DFT results

Ca<sub>9</sub>K in R-3m by r2SCAN => calculated band gap 0.0 eV
CaO<sub>6</sub>SrTi<sub>2</sub> in Pbcm by HSE06 => calculated band gap 3.9 eV
Hg<sub>3</sub>Tl in Pm-3m by r2SCAN => calculated band gap 0.0 eV
O<sub>4</sub>PdPtRa in Pnma by r2SCAN => calculated band gap 1.1 eV
Ag<sub>2</sub>F<sub>4</sub>Mg in I4/mmm by DD-r²SCANH with spin-orbit coupling => calculated band gap 5.5 eV
BeFHO in Pmn2<sub>1</sub> by HSE06 => calculated band gap 9.5 eV
AgLiSe in F-43m by HSE06 => calculated band gap 1.2 eV
rhombohedral GeSe in R3m by HSE06 => calculated band gap 0.7 eV [experimental value: GeSe (Pnma): band gap 1.0 eV (single crystal, optical absorption)]
CaSnN2 in R-3m by DD-RSH-CAM with spin-orbit coupling => calculated band gap 2.9 eV [experimental value: band gap 2.3 eV (UV-vis diffuse reflectance)]
FHLi<sub>2</sub> in R-3m by HSE06 => calculated band gap 6.1 eV
NaVN2 in P4/nmm by r2SCAN => calculated band gap 0.1 eV
rock-salt YTe in Fm-3m by r2SCAN => calculated band gap 0.0 eV [experimental value: band gap 0 eV (a metal, no gap)]